1. distrontium stannate (Cmce): LDA theoretical maximum bandgap in the neighbourhood of the Fermi energy 2.903 eV, theoretical energy separation between the highest filled and lowest empty states 2.903 eV [experiment: optical gap = 4.6 eV (roughly, at an unstated temperature, by optical absorption)]
2. LaHf2Pd9 (P4/mmm), neutral Pd vacancy (VPd) (site 3 of 4), simulation box of 24 atoms: r2SCAN D(E) averaged from about 0.4 eV below to about 0.4 eV above EF 0.133 states/eV per atom
3. MgSc3Pd2 (P4/mmm), (110) surface, slab thickness = 7.1 Å: r2SCAN average distance from each atom to its closest neighbor 2.795 Å, vertical distance between the film's topmost and bottommost nuclei 4.975 Å, minimum distance between any two atoms 2.640 Å
4. RbMoBr6 (R-3m): HSEsol theoretical E_gap 1.0 eV